Q: What does TM give for Cu3TaS3Te (space group R3m)?
A: The energy of formation is -0.49 eV/atom.

Experimentally, ScNbO4 (P2/c) has an optical gap of 4.8 eV (from a fit with excitons, not a Tauc plot, at room temperature, by diffuse reflectance, on a powder).
Task: estimate the HSE06 result for scandium niobate (space group P2/c, #13) (in the AlNbO4 lattice).
Answer: calculated band gap 4.95 eV

Task: estimate the r²SCAN result for AgK3O2 (space group Ibam, #72).
Answer: calculated smallest direct gap 2.237 eV

Task: estimate the r²SCAN result for IrCr2 (space group Cmcm, #63).
Answer: lowest optical phonon at the zone centre (negative if imaginary) 101.4 cm⁻¹